Computed values

[HSE06] Au2CdPbS3Te (#8), at the lattice parameters of Ag2CdPbS3Te (remark: doubtful: a control may not isolate what it is meant to, or may not be quite as described): density of states within about 0.2 eV of the Fermi energy = 0.292 states/eV per atom
[vdW-DF-cx] PbHg2SSe2 (#156): volume per atom = 24.3 Å³/atom
[rVV10] GeSnS2Se2 (#8) (remark: doubtful: the gap is so narrow that the bands may be inverted): electron band mass = 0.14 m_0
[GLLB-SC] C6N6Se3 (#4), at 2 GPa: directionally averaged hole effective mass (harmonic mean) = 1.349 m_0
[SevenNet-l3i5 (machine-learned potential)] Cd2SnGeAs4 (#121), [110]–[001] shear strain: +4.5%: E(ε) − E(0) = 3.879 meV/atom, σ_shear = 0.982 GPa
[rMS-RPBEl] Co3Ni (#123) (remark: doubtful: it includes the strain energy of another functional's geometry): ΔH_f = -0.01 eV atom⁻¹
[r2SCAN+D3(BJ)] C10H6Cl2AuI4N2 (#2), biaxially strained by -1% in the (001) plane: longest H bond length in the first coordination shell = 1.082 angstrom, strain perpendicular to the (001) plane = 1.792 %
[HSE06] Co4Ge (C2/c), spins ferromagnetic: net magnetization = 1.47 μ_B/atom
[r2SCAN] Al4CO4 (Cmc21), +1.5% uniaxial strain along [001]: volume per atom = 12.4 Å³/atom; vs experiment: unstrained Al4CO4 (Cmc21): volume 12.46 Å³/atom (diffraction)
[PBEsol] SrCaHf2O6 (P4/mmm): electron band mass = 0.47 m_0
[Stillinger-Weber (force field)] HgCdSeTe (#115): softest optical mode frequency at q = 0 (negative if unstable) = 42.88 cm-1
[optB88-vdW] HfTiAg10 (#139), +1% uniaxial deformation along [001]: density of states within about 0.4 eV of the Fermi energy = 0.579 states/eV per atom
[PBEsol] LiGeBiTe3 (P3m1): ΔH_f = -0.36 eV atom⁻¹
[PET-OMAD-S (machine-learned potential)] La2IrO5 (#87), at 2.5 GPa: volume per atom = 14.5 Å³/atom
[r2SCAN] LuTi3N4 (P63/mmc): ΔH_f = -1.90 eV atom⁻¹
[PET-OMat-S (machine-learned potential)] CdZn3SSe3 (#8): softest optical mode frequency at q = 0 (negative if unstable) = 43.26 cm-1
[PET-OMat-S (machine-learned potential)] TiTa3B4 (Pmm2), +2.4% uniaxial strain along [001]: volume per atom = 11.3 Å³/atom
[DSH] K3Nb2S11 (#15): calculated min. direct gap = 3.067 eV
[MACE-MPA-0 (machine-learned potential)] In4GaN5 (#166): bulk modulus B_0 = 177 GPa
[GLLB-SC] alpha-tungsten hexachloride, [1-100]–[11-20] shear strain: +6.75%: calculated energy band gap = 2.99 eV
[HSE06] Rb2PbCd2Se4 (C2/m), at 6 GPa: calculated energy band gap = 1.91 eV
[PET-OMat-S (machine-learned potential)] NaCaTlSn (#216): volume per atom = 28.5 Å³/atom
[MACE-MPA-0 (machine-learned potential)] Al3Ga4P6As (R3m) (remark: without LO-TO splitting): highest Γ-point phonon frequency = 438 cm-1
[HSE06] Ti3ZrC3 (#63), at the lattice parameters of Ti3VC3: density of states within about 0.4 eV of the Fermi energy = 0.276 states/eV per atom
[PET-OMat-S (machine-learned potential)] In6Al2O (#225): volume per atom = 23.1 Å³/atom
[PBEsol] TaPt2 (Immm) (remark: without LO-TO splitting): highest Γ-point phonon frequency = 173 cm-1
[PBEsol] Ag3RuF7 (#8): ΔH_f = -1.25 eV atom⁻¹
[HSE06@PBE] anatase hafnium dioxide: calculated min. direct gap = 6.559 eV; vs experiment: HfO2 (phase not stated): smallest direct gap 5.9 eV
[HSE06] Ca3SeTe2 (P-3m1), on the lattice of Ca3STe2: average nearest-neighbor distance = 3.055 angstrom, ⟨d⟩ from the Se site to its 6 NNs = 2.991 angstrom
[r2SCAN] Au2AsBi (I-42d), on the lattice of Tl2AsBi: average nearest-neighbor distance = 2.756 angstrom, ⟨d⟩ from the Au site to its 4 NNs = 2.867 angstrom
[r2SCAN] tetragonal yttrium disilicide: volume per atom = 19.2 Å³/atom; vs experiment: YSi2 (P6/mmm): volume 17.71 Å³/atom (diffraction)
[HSE06+D3(BJ)] C12H16HgN2S8 (#12) (remark: doubtful): directionally averaged hole effective mass (harmonic mean) = 2.462 m_0